formula, symmetry, system, functional, remark, mean atomic volume [Å³ per atom], measured
CdHg2S2Se, "R3m, #160", -, PBEsol+D3(BJ), -, 25, -
AsFCl2, Cm, at 1.5 GPa, HSE06+D3(BJ), -, 23, -
Al2GaBAs4, "Pmm2, #25", -, r2SCAN+rVV10, -, 20, -
ordered Hf0.5Ti0.5Ge2, "Amm2, #38", +1.2% biaxial strain in the (001) plane, GGA-PBEsol, -, 17, -
Cs4Au4Se2TeS, Imm2, -, LDA, doubtful: it relaxed to a cell whose proportions differ from the given one's by over 8%, 32, -
PbSnS3, "C2/m, #12", -, r²SCAN, -, 26, -
CaCu2SiS2Se2, "Fmm2, #42", -, r²SCAN, -, 21, -
La4Pb3SiO4, I4mm, -, GGA-PBEsol, -, 23, -
Hf4PtS6Se4, "P3m1, #156", -, r2SCAN+D3(BJ)-ATM, -, 23, -
ZrHfZn, "I4mm, #107", -, HSE, -, 20, -
SrRuCoAs2, "I-4m2, #119", -, MACE-MPA-0 (machine-learned potential), -, 19, -
In6PAs5, "C222, #21", -, r²SCAN, -, 28, -
MoCl6, "P-31m, #162", at 2 GPa, r2SCAN+D3(BJ), -, 22, -
In4Ga2AlAsSb6, Cm, -, GGA-PBEsol, -, 31, -
white tin (elemental tin), -, +1% biaxial strain in the (110) plane, PBEsol+D3(BJ), -, 26, unstrained Sn (I41/amd): volume = 27.05 Å³/atom (diffraction)
WC-type ruthenium monoboride, -, -, optB88-vdW, -, 10, -
VRuRhPt, "Pmmm, #47", -, GGA-PBEsol, -, 14, -
TaWSe3S, "Pm, #6", +0.75% biaxial strain in the (001) plane, rVV10, -, 22, -
HgZnCd2Te4, Pmm2, -, PET-OMAD-S (machine-learned potential), -, 33, -
RbRhS2, R3m, -, rev-vdW-DF2, -, 21, -
CdPtSn2O6, Cmmm, +0.75% uniaxial strain along [001], MACE-MPA-0 (machine-learned potential), -, 13, -
Sn7Ge3PbSi, "P3m1, #156", -, HSE, -, 31, -
Zr3ZnIn2, "P4/mmm, #123", -, r2SCAN+SOC, -, 21, -
Mg2ScTaO6, R3, +0.75% biaxial strain in the (0001) plane, GGA-PBEsol, -, 11, -
YNi4Ga, "Cmmm, #65", -, HSE, -, 14, -
Ti2MoAlC2, P63mc, -, r2SCAN+SOC, -, 12, -
Mg2Ga2PN, "Imma, #74", -, GGA-PBEsol, -, 16, -
ordered Hg0.75Zn0.25Se0.25Te0.75, "Pmm2, #25", +2.4% biaxial strain in the (001) plane, r²SCAN, -, 33, -
ordered AlP0.8As0.2, "I-4m2, #119", at 2 GPa, PET-OMat-S (machine-learned potential), -, 21, -
Cu3PSe4 (copper selenophosphate), "P-43m, #215", -1% biaxial strain in the (001) plane, SevenNet-l3i5 (machine-learned potential), -, 21, unstrained Cu3PSe4 (Pmn21): volume = 20.39 Å³/atom (diffraction)
BaSnF6 (barium hexafluorostannate), "Fm-3m, #225", -0.8% biaxial strain in the (001) plane, PBEsol+D3, -, 23, -
Ba2Zn2GePb, "Amm2, #38", -, GGA-PBEsol, -, 29, -